In3Na5O4 (space group I4/mmm) / MACE-MPA-0 (machine-learned potential) / arithmetic mean of the Voigt and Reuss shear moduli: 29.78 GPa / isotropic Young's modulus in the Voigt–Reuss–Hill (VRH) scheme: 71.62 GPa / Poisson's ratio (Voigt–Reuss–Hill average): 0.202 / longitudinal sound velocity v_l (polycrystalline): 4.375 km/s / transverse acoustic velocity v_T in polycrystalline form: 2.672 km/s / Θ_D (elastic): 339.3 K
Li3As (space group P63/mmc) / PBE / arithmetic mean of the Voigt and Reuss shear moduli: 32.20 GPa / isotropic Young's modulus in the Voigt–Reuss–Hill (VRH) scheme: 74.07 GPa / elastic tensor component C11: 93.08 GPa / elastic tensor component C12: 17.46 GPa / elastic tensor component C13: 3.77 GPa
hexagonal trilithium phosphide / PBE / arithmetic mean of the Voigt and Reuss shear moduli: 34.64 GPa / isotropic Young's modulus in the Voigt–Reuss–Hill (VRH) scheme: 80.93 GPa / elastic tensor component C11: 99.99 GPa / elastic tensor component C12: 22.51 GPa / elastic tensor component C13: 4.18 GPa
tetragonal YCrAsS (space group P4/nmm) / PET-OMat-S (machine-learned potential) (remark: doubtful: it relaxed to a cell whose proportions differ from the given one's by over 8%) / arithmetic mean of the Voigt and Reuss shear moduli: 17.98 GPa / isotropic Young's modulus in the Voigt–Reuss–Hill (VRH) scheme: 47.24 GPa / Poisson's ratio (Voigt–Reuss–Hill average): 0.313 / longitudinal sound velocity v_l (polycrystalline): 3.674 km/s / transverse acoustic velocity v_T in polycrystalline form: 1.915 km/s / Θ_D (elastic): 231.3 K
orthorhombic PbSn3O8 (lead tin oxide) (space group Cmmm) / MACE-MPA-0 (machine-learned potential) / arithmetic mean of the Voigt and Reuss shear moduli: 75.71 GPa / isotropic Young's modulus in the Voigt–Reuss–Hill (VRH) scheme: 196.1 GPa
trigonal YScInN3 (yttrium scandium indium nitride) (space group P3m1) / PET-OMat-S (machine-learned potential) / arithmetic mean of the Voigt and Reuss shear moduli: 91.88 GPa / isotropic Young's modulus in the Voigt–Reuss–Hill (VRH) scheme: 231.9 GPa / elastic tensor component C11: 316.1 GPa / elastic tensor component C12: 99.18 GPa / elastic tensor component C13: 80.98 GPa / elastic tensor component C33: 306.1 GPa
α-elemental tin (space group Fd-3m) / PBEsol / arithmetic mean of the Voigt and Reuss shear moduli: 22.29 GPa / isotropic Young's modulus in the Voigt–Reuss–Hill (VRH) scheme: 56.81 GPa / elastic tensor component C11: 62.55 GPa / elastic tensor component C12: 31.64 GPa / elastic tensor component C44: 28.49 GPa / Poisson's ratio (Voigt–Reuss–Hill average): 0.274; vs measured: C11 69 GPa (inelastic neutron scattering), C12 29.3 GPa (semiconducting form), C44 36.2 GPa (semiconducting form); Sn (I41/amd): shear modulus 18 GPa, Poisson's ratio 0.33 (293 K, annealed); Sn (body-centred tetragonal, I41/amd): Young's modulus 55 GPa
rhombohedral AsSbSe2Te (space group R3m) / PBE+D3(BJ) / arithmetic mean of the Voigt and Reuss shear moduli: 28.39 GPa / isotropic Young's modulus in the Voigt–Reuss–Hill (VRH) scheme: 70.17 GPa / elastic tensor component C11: 96.05 GPa / elastic tensor component C12: 28.18 GPa / elastic tensor component C13: 28.64 GPa
BiInNi2O6 (space group R3) / PET-OMat-S (machine-learned potential) / arithmetic mean of the Voigt and Reuss shear moduli: 64.24 GPa / isotropic Young's modulus in the Voigt–Reuss–Hill (VRH) scheme: 167.2 GPa / elastic tensor component C11: 242.2 GPa / elastic tensor component C12: 115.0 GPa / elastic tensor component C13: 93.14 GPa / elastic tensor component C33: 191.0 GPa
face-centered cubic gold / EAM (force field) / arithmetic mean of the Voigt and Reuss shear moduli: 27.54 GPa / isotropic Young's modulus in the Voigt–Reuss–Hill (VRH) scheme: 78.31 GPa / elastic tensor component C11: 186.5 GPa / elastic tensor component C12: 157.5 GPa / elastic tensor component C44: 42.21 GPa; vs measured: shear modulus 27.6 GPa, Young's modulus 78.5 GPa (fcc, hard-drawn metal), C11 196 GPa (single crystal), C12 157 GPa (single crystal, 298 K, adiabatic), C44 42 GPa (fcc, 298 K)
tetragonal Ga2PAs (space group P-4m2) / GFN1-xTB (tight binding) / arithmetic mean of the Voigt and Reuss shear moduli: 29.51 GPa / isotropic Young's modulus in the Voigt–Reuss–Hill (VRH) scheme: 76.62 GPa / elastic tensor component C11: 107.0 GPa / elastic tensor component C12: 34.95 GPa / elastic tensor component C13: 48.07 GPa / elastic tensor component C33: 93.16 GPa
tetragonal CdCuO2 (cadmium copper oxide) (space group P4/mmm) / SevenNet-l3i5 (machine-learned potential) / arithmetic mean of the Voigt and Reuss shear moduli: 45.27 GPa / isotropic Young's modulus in the Voigt–Reuss–Hill (VRH) scheme: 121.8 GPa / elastic tensor component C11: 264.7 GPa / elastic tensor component C12: 164.1 GPa / elastic tensor component C13: 51.34 GPa / elastic tensor component C33: 184.2 GPa